DFT results

corundum-type Ti2O3 in R-3c by DFT (PBEsol) → atomic volume 10 Å³ per atom [observed: volume = 10.53 Å³/atom (diffraction)]